Calculated properties

formula & space group & system & method & remark & result & experiment \\
\hline
2H-Si & - & +2.4% [0001] uniaxial strain & GFN1-xTB (tight binding) & - & computed smallest direct gap 0.878 eV & unstrained Si (diamond, Fd-3m): smallest direct gap = 3.35 eV (0 K, at zone centre) \\
GeSn5O6 & Cm & - & LAK & - & computed electronic band gap 0.9 eV & - \\
NbVO5 & Cm & -1.6% biaxial strain in the (001) plane & PBEsol & - & computed smallest direct gap 1.996 eV & - \\
ordered Ge$_{0.3}$Si$_{0.7}$ & R3m & constrained to the Sn$_3$Si$_7$ lattice & HSE06 & - & computed electronic band gap 1.2 eV & Ge0.3Si0.7 (alloy, amorphous): optical gap = 1.55 eV (film, hydrogenated (a-Si1-xGex:H), glow discharge) \\
NbTiSr$_2$O$_6$ & I4/m & - & r2SCAN & - & volume 13 A^3/atom & - \\
Co$_4$RuSi$_{10}$ & R$\bar{3}$m & - & PET-OMat-S (machine-learned potential) & - & lowest q = 0 optical phonon frequency ν$_{opt}$ (minus sign if imaginary) 71.50 cm^-1 & - \\
SnZrS$_2$Se$_2$ & Cm & (100)-plane biaxial strain: +2.4%, cell clamped out of plane & LDA & - & strain energy 11.07 meV atom⁻¹; average of the two in-plane principal stresses (tension taken as positive) 2.992 GPa & - \\
NbSeS & P$\bar{3}$m1 & constrained to the MoSeS lattice & revTPSS & - & N(E) within ~0.4 eV of E$_F$ 0.742 states/eV per atom & - \\
ZnScInO$_4$ & R3m & -1.5% [1$\bar{1}$00] uniaxial strain & PBEsol & - & volume 13 A^3/atom & - \\
Ag$_3$Co & Pmm2 & - & PBEsol & - & volume 15 A^3/atom & - \\
BAl$_3$As$_4$ & Amm2 & (100) in-plane biaxial strain of +1.5% & PBE & - & computed smallest direct gap 0.300 eV & - \\
face-centered cubic Li & - & - & PET-OMat-S (machine-learned potential) & - & G$_{VRH}$ 6.27 GPa; polycrystalline Young's modulus (Hill) 16.55 GPa; elastic constant C$_{11}$ 18.46 GPa; elastic constant C$_{12}$ 13.77 GPa; elastic constant C$_{44}$ 11.81 GPa; Poisson's ratio ν$_H$ in the Hill approximation 0.320 & Li (Im-3m): Young's modulus = 7.82 GPa (acoustic pulse-echo); Li (bcc, Im-3m): Poisson's ratio = 0.36 (298 K); Li (phase not stated): shear modulus = 4.24 GPa (83 K) \\
TiYO$_3$ & Pm$\bar{3}$m & - & PBE & - & bulk modulus K 189 GPa & TiYO3 (GdFeO3-type perovskite, Pnma): bulk modulus = 163 GPa (isothermal, from high-pressure compression) \\
ordered SrHf$_{0.5}$Zr$_{0.5}$N$_2$ & C2/m & +1.5% [100] uniaxial strain & PBE & - & computed smallest direct gap 0.684 eV & - \\
rutile SnO2 & P42/mnm & +1.2% biaxial strain in the (001) plane & LAK & - & strain energy 3.213 meV atom⁻¹; average of the two in-plane principal stresses (tension taken as positive) 3.756 GPa & - \\
NaGaSe2 & I4/mcm & - & PBEsol & - & ρ$_{calc}$ 4.629 g/cc; average nearest-neighbor distance ⟨d$_{NN}$⟩ 2.628 Å; a-axis lattice constant 7.525 Å; lattice parameter c 6.352 Å; average distance from the Na site to its first coordination shell 3.193 Å & - \\
ordered Si$_{0.5}$Ge$_{2.5}$N$_4$ & Pm & shear strain of +0.75% between the [010] and [001] directions & HSE06@PBE & - & computed smallest direct gap 4.031 eV & - \\
rock-salt YS & - & at 0.5 GPa & PBEsol & - & a-axis lattice constant 5.449 Å; ρ$_{calc}$ 4.966 g/cc; average nearest-neighbor distance ⟨d$_{NN}$⟩ 2.725 Å; smallest first-neighbour distance of sulfur 2.725 Å; longest S–X distance (X = first-shell neighbor) 2.725 Å; volume change -0.466 % & YS (Fm-3m) at ambient pressure: a = 5.487 Å (diffraction), density = 4.83 g/cm³ \\
HfSe$_2$ & P2$_1$/c & (100) in-plane biaxial strain of -2% & PBE & doubtful & mean clamped-ion dielectric constant 13.78; long-wavelength refractive index n$_∞$ averaged over polarisation directions 3.712 & unstrained HfSe2 (P-3m1): electronic permittivity = 7.25 (in the basal plane, FTIR micro-reflectance), refractive index = 2.84 \\
DyNiIn3 & #221 & - & PBE & - & a-axis lattice constant 6.840 Å & - \\
ordered In$_{0.5}$Sc$_{0.5}$N & P3m1 & - & PBEsol & - & elastic constant C$_{13}$ 115.1 GPa; elastic constant C$_{33}$ 111.8 GPa; elastic constant C$_{44}$ 60.54 GPa & - \\
WMoSe4 & P-6m2 & -2.4% biaxial strain in the (0001) plane & LDA & - & volume 19 A^3/atom & - \\
NaHP$_2$O$_6$ & R32 & - & PBE+D3(BJ) & doubtful & harmonic mean of the directional hole effective masses 2.224 m0 & - \\
AlLa$_2$ScO$_6$ & R3 & - & SevenNet-l3i5 (machine-learned potential) & - & bulk modulus K 112 GPa & - \\